Simulation summary

ordered Hf₀.₂₅Zr₀.₇₅O₂ in I4̄2m (ε_biax = +0.75% in the (100) plane) was studied in r²SCAN, where its lattice constant c equals 10.51 Å, its density equals 7.073 g/cm³, its mean distance to the nearest neighbour equals 2.063 Å, its shortest distance from O to its first shell of neighbours equals 2.047 Å, its longest distance from O to its first shell of neighbours equals 2.087 Å and its strain normal to the (100) plane equals -0.311 %.
Within r²SCAN, MoRh6Ga in P4/mmm (+1.2% uniaxial strain along [100]) is found to have a lattice constant c of 3.785 Å, a density of 11.64 g/cm³, a mean distance to the nearest neighbour of 2.681 Å, a shortest distance from Rh to its first shell of neighbours of 2.669 Å, a longest distance from Rh to its first shell of neighbours of 2.774 Å and a mean transverse strain of -0.300 %.
Within r²SCAN, Sb2Te3 in R-3c (+2% uniaxial strain along [1-100]) (remark: doubtful) is found to have a lattice constant c of 21.45 Å, a mean distance to the nearest neighbour of 2.938 Å, a longest distance from Sb to its first shell of neighbours of 3.313 Å and a mean transverse strain of -0.535 %.
Within r²SCAN, SiN2O7 in P63/m (remark: doubtful) is found to have a lattice constant c of 12.02 Å.
Within HSE06, LiAgIn₂Se₄ in I4̄ (ε_biax = -1% in the (100) plane) is found to have a lattice constant c of 11.67 Å, a density of 5.054 g/cm³, a mean distance to the nearest neighbour of 2.581 Å, a shortest distance from In to its first shell of neighbours of 2.593 Å, a longest distance from In to its first shell of neighbours of 2.597 Å and a strain normal to the (100) plane of 1.287 %.
Zr₅Ni₄Al in P4/m (-1.6% uniaxial strain parallel to [110]) was studied in r²SCAN, where its lattice constant c equals 3.337 Å, its density equals 7.048 g/cm³, its mean distance to the nearest neighbour equals 2.639 Å, its shortest distance from Ni to its first shell of neighbours equals 2.544 Å, its longest distance from Ni to its first shell of neighbours equals 2.851 Å and its mean transverse strain equals 0.581 %.
RbK2Cu3P2 in R-3m (+2.25% uniaxial strain along [11-20]) was studied in HSE06, where its lattice constant c equals 20.00 Å, its density equals 3.499 g/cm³, its mean distance to the nearest neighbour equals 2.700 Å, its shortest distance from Cu to its first shell of neighbours equals 2.251 Å, its longest distance from Cu to its first shell of neighbours equals 2.253 Å and its mean transverse strain equals -0.637 %.
NaAgZnSnS₄ in I4̄ (ε_biax = +1% in the (100) plane) was studied in HSE06, where its lattice constant c equals 12.86 Å, its density equals 3.817 g/cm³, its mean distance to the nearest neighbour equals 2.449 Å, its shortest distance from Zn to its first shell of neighbours equals 2.375 Å, its longest distance from Zn to its first shell of neighbours equals 2.376 Å and its strain normal to the (100) plane equals -1.473 %.
MnFe₆Ge in P6̄m2 (+2.4% uniaxial strain parallel to [112̄0]) was studied in r²SCAN, where its lattice constant c equals 4.250 Å, its density equals 7.876 g/cm³, its mean distance to the nearest neighbour equals 2.490 Å, its shortest distance from Mn to its first shell of neighbours equals 2.503 Å, its longest distance from Mn to its first shell of neighbours equals 2.927 Å and its mean transverse strain equals -3.156 %.
Within HSE06, SrGaSiH in P3m1 (ε_biax = -2.4% in the (101̄0) plane) is found to have a lattice constant c of 4.865 Å, a density of 4.281 g/cm³ and a strain normal to the (10-10) plane of 1.039 %. Experiment gives unstrained SrGaSiH (P3m1) a = 4.188, c = 5.003 Å (diffraction).
Within r2SCAN+D3(BJ), C₂H₁₂Ga₂N₂ in P2₁/c (remark: doubtful) is found to have a lattice constant c of 10.80 Å and a β of the conventional cell of 116.3 °.
Within r²SCAN, La₂Pd₄Al₃Si in P4̄m2 (ε_biax = +0.8% in the (100) plane) is found to have a lattice constant c of 10.16 Å, a density of 6.910 g/cm³, a mean distance to the nearest neighbour of 2.672 Å, a shortest distance from Pd to its first shell of neighbours of 2.509 Å, a longest distance from Pd to its first shell of neighbours of 2.575 Å and a strain normal to the (100) plane of -0.792 %.